Computed values

PtCo5MoTa [Amm2] | DFT-PBEsol | net moment: 0.22 μB per atom
NiMg2SrF8 [P2/m], spins parallel | rVV10+U | net moment: 0.17 μB per atom
ferroelectric LiNbO3 [R3c] | DFT-r2SCAN | computed smallest direct gap: 3.971 eV [measured: smallest direct gap 4.12 eV (optical absorption)]
Sn2Au3Co3 [Pm], +1% uniaxial strain along [010] | DFT-PBEsol | volume: 15.6 Å³ per atom
Pt5Co2Ge3Si5 [R3m] | DFT-PBEsol | lattice constant a: 3.610 Å | lattice constant c: 63.10 Å | density: 10.15 g/cm³ | mean distance to the nearest neighbour: 2.387 Å
corundum-type vanadium(III) oxide [R-3c], +1% biaxial strain in the (11-20) plane, other dimensions held | MS-B86bl | net moment: 0.80 μB per atom
AlInCu2Se4 [C2] | r2SCAN0 (remark: doubtful: it includes the strain energy of another functional's geometry) | energy relative to the I-42m order: -2.248 meV/atom
CdHfO3 [R-3], on the lattice of ZnHfO3 | DFT-HSE06 | computed smallest direct gap: 5.397 eV